Simulation summary

Compound	Symmetry	experimental value	Method	Volume [Å³/atom]
Ta2CS	P63/mmc	-	DFT-r2SCAN	14
MoIn31Sn16Te16	P2	-	r2SCAN+rVV10	36
willemite-type Zn2GeO4	-	volume 13.41 Å³/atom (diffraction)	DFT-r2SCAN	13
Sc8Ti7N14	C2/m	-	DFT-r2SCAN	11